Compound	Space group	System	Functional	Remark	Result	expt.
Al4Ba	I4/mmm	at a pressure of 2 GPa	PBE+SOC	-	DOS within ~0.2 eV of EF 0.261 states/eV per atom	-
Na2AgBi3S6	C2/m	-0.5% biaxial strain in the (001) plane	DFT-PBE	-	directionally averaged hole effective mass (harmonic mean) 0.516 m_e; strain energy 0.332 meV atom⁻¹; avg. in-plane stress (+ = tension) -0.451 GPa	-
PtAs2	P-3m1	started as C2/m	PBE+D3(BJ)	-	enthalpy of formation -0.20 eV/atom	PtAs2 (Pa-3): formation enthalpy -176 kJ/mol (give or take 0.051, at 298 K, from decomposition pressures by torsion effusion)
SnMg	Fm-3m	-	DFT-r2SCAN	doubtful: the cell is unstable against strain in DFT	single-crystal elastic constant C11 96.01 GPa; single-crystal elastic constant C12 16.42 GPa; single-crystal elastic constant C44 -16.65 GPa	-
Ge2HfTiO6	I4mm	at 6 GPa	DFT-PBEsol	-	calculated Eg (direct) 2.331 eV	-
KScCuO3	Imm2	-	SevenNet-0 (machine-learned potential)	without LO-TO splitting	top zone-centre optical mode 598 cm^-1	-
VTaTe2	R-3m	-	DFT-PBEsol	-	DOS within ~0.2 eV of EF 1.231 states/eV per atom; mean Fermi velocity ⟨vF⟩ 3.097 10⁵ m/s	-
PbGeSe3	Cm	-	DFT-r2SCAN	doubtful: it includes the strain energy of another functional's geometry	enthalpy of formation -0.24 eV/atom	-
InGaZnO4	R3m	-1% biaxial strain in the (0001) plane	DFT-PBE	-	lattice parameter along the a axis 3.327 Å; lattice constant c 26.39 Å; mass density 6.181 g cm⁻³; mean nearest-neighbour distance 2.007 Å; d_min(In–first shell) 2.211 Å; maximum distance from In to its first-shell neighbors 2.212 Å	InGaZnO4 (amorphous): density 5.9 g/cm³ (film, X-ray reflectivity)
Ti3Al	P63/mmc	-2.25% biaxial strain in the (0001) plane	DFT-PBE	-	cell volume per atom 16.1 Å³ per atom	unstrained Ti3Al (P63/mmc): volume 16.72 Å³/atom (300 K, diffraction)
Zn2STe	P3m1	-1.5% biaxial strain in the (11-20) plane	PET-OMat-S (machine-learned potential)	-	min. optical phonon freq. at Γ (imag. as negative) 40.96 cm^-1	-
In2Ru3Mn3C2	Pmmm	-	DFT-PBEsol	not the ground state	DOS spin polarization near EF -27.31 %; largest local magnetic moment (spin contribution) 2.283 μB; configurational energy (P-4m2 ordering taken as zero) -10.34 meV atom⁻¹	-
wolframite-type scandium tantalate	-	+3% strain applied along the [001] axis	DFT-PBE	-	cell volume per atom 12.1 Å³ per atom	-
VTaS5	I4mm	-	DFT-PBEsol	-	cell volume per atom 30.9 Å³ per atom	-
NiCuFe2	P3m1	-	DFT-PBE	-	calculated electronic band gap 0.00 eV	-
NbTaK6O16	C2	-	HSE06@PBE	-	calculated Eg (direct) 5.332 eV	-
rubidium auride	Pm-3m	(001) plane strained biaxially by +2.25%	RPBE	-	calculated Eg (direct) 2.146 eV	-
ReMo3S8	P-6m2	at a pressure of 6 GPa	DFT-PBE	-	DOS within ~0.4 eV of EF 0.240 states/eV per atom	-
SiGe	R-3m	-	DFT-PBE	-	enthalpy of formation 0.03 eV/atom	-
SrLi4Se2I2	P4/mmm	-	HSE06@PBE	-	calculated electronic band gap 3.09 eV	-
BAs	P63/mmc	+1% biaxial strain in the (0001) plane	DFT (LDA)	-	min. optical phonon freq. at Γ (imag. as negative) 23.25 cm^-1	-
Na2SeO4	Fddd	+0.8% uniaxial strain along [001]	PBE+D3(BJ)	-	calculated electronic band gap 2.85 eV	-
Zr2Hf3N5	R-3m	(0001) plane strained biaxially by -1.5%	WC	-	DOS within ~0.2 eV of EF 0.330 states/eV per atom	-
Na2NiCoAs2	P-4m2	-2.25% biaxial strain in the (110) plane	DFT-PBE	-	cell volume per atom 17.5 Å³ per atom	-
L21 SnCo2Ti	-	-	MACE-MPA-0 (machine-learned potential)	-	enthalpy of formation -0.36 eV/atom	formation enthalpy -154 kJ/mol (powder, 298 K, high-temperature direct synthesis calorimetry)
Sn3Lu2La2	P-6m2	at a pressure of 1.5 GPa	DFT-PBE	-	cell volume per atom 36.4 Å³ per atom	-
AlBN2	P-6m2	-	DFT-HSE06	-	calculated Eg (direct) 3.671 eV	-
Ti2Pb2P3F3	Pmmm	-	DFT-PBEsol	-	cell volume per atom 17.3 Å³ per atom	-
Mg2SnGeO6	R3	-	DFT-r2SCAN	-	directionally averaged hole effective mass (harmonic mean) 2.267 m_e	-
LiNbO3-type FeInO3	-	(11-20) plane strained biaxially by -1%	DFT-r2SCAN	not the ground state	lattice strain Δd/d0 of the (11-20) planes 0.912 %	-
AlGa2N3	Immm	-	DFT-PBEsol	-	cell volume per atom 9.0 Å³ per atom	-
LaLuO3	R-3c	-	PW91	-	directionally averaged hole effective mass (harmonic mean) 0.881 m_e	-